* cubic Y3InN in Pm-3m, #221, compare: mixture: GGA-PBEsol volume in PBEsol 21.58 Å³ per atom, formation energy in PBEsol -1.126 eV per atom
* rhombohedral CsLaTe2 in R-3m, #166, compare: mixture: GGA-PBEsol volume in PBEsol 41.68 Å³ per atom, formation energy in PBEsol -1.461 eV per atom
* cubic CeYRh4 in F-43m, #216, compare: mixture: GGA-PBEsol volume in PBEsol 17.28 Å³ per atom, formation energy in PBEsol -0.679 eV per atom
* hexagonal Sc2Ni12P7 in P-6, #174, compare: mixture: GGA-PBEsol volume in PBEsol 11.57 Å³ per atom, formation energy in PBEsol -0.852 eV per atom; vs experimental value: volume 12.03 Å³/atom (diffraction)
* rhombohedral Hf2ZrC2 in R-3m, #166, compare: mixture: GGA-PBEsol volume in PBEsol 14.82 Å³ per atom, formation energy in PBEsol -0.809 eV per atom
* orthorhombic Sb(SH)S in Pnma, #62, compare: mixture: GGA-PBEsol volume in PBEsol 19.89 Å³ per atom, formation energy in PBEsol -0.265 eV per atom
* olivine-type Mg2SiSe4, compare: mixture: GGA-PBEsol volume in PBEsol 23.09 Å³ per atom, formation energy in PBEsol -0.920 eV per atom
* Sc2Ni2Pb in Cmmm, compare: mixture: GGA-PBEsol volume in PBEsol 17.53 Å³ per atom, formation energy in PBEsol -0.510 eV per atom
* orthorhombic Mg3Rh2Cu in Cmmm, #65, compare: elements: GGA-PBEsol volume in PBEsol 14.66 Å³ per atom, formation energy in PBEsol -0.341 eV per atom
* hexagonal Th2TcAl3 in P63/mmc, #194, compare: mixture: GGA-PBEsol volume in PBEsol 20.03 Å³ per atom, formation energy in PBEsol -0.425 eV per atom
* TiGeO4 in I41md, compare: mixture: GGA-PBEsol volume in PBEsol 9.91 Å³ per atom, formation energy in PBEsol -2.384 eV per atom
* Heusler Co2FeGa, compare: elements: GGA-PBEsol volume in PBEsol 11.19 Å³ per atom, formation energy in PBEsol -0.231 eV per atom, largest moment on an atom in PBEsol 2.73 μB; vs experimental value: volume 11.80 Å³/atom (diffraction), formation enthalpy -103.2 kJ/mol (powder, 298 K, high-temperature direct synthesis calorimetry)
* IrGa3 in P42/mnm, compare: mixture: GGA-PBEsol volume in PBEsol 17.39 Å³ per atom, formation energy in PBEsol -0.348 eV per atom; vs experimental value: formation enthalpy -165 kJ/mol, or -0.427 eV/atom (298 K, direct synthesis calorimetry)
* monoclinic WAl4 in Cm, #8, compare: mixture: GGA-PBEsol volume in PBEsol 15.84 Å³ per atom, formation energy in PBEsol -0.139 eV per atom
* monoclinic Ca4Al2Si2O11 in C2, #5, compare: mixture: GGA-PBEsol volume in PBEsol 10.74 Å³ per atom, formation energy in PBEsol -3.100 eV per atom
* spinel Sn3N4 in Fd-3m, compare: elements: GGA-PBEsol volume in PBEsol 13.20 Å³ per atom, formation energy in PBEsol 0.087 eV per atom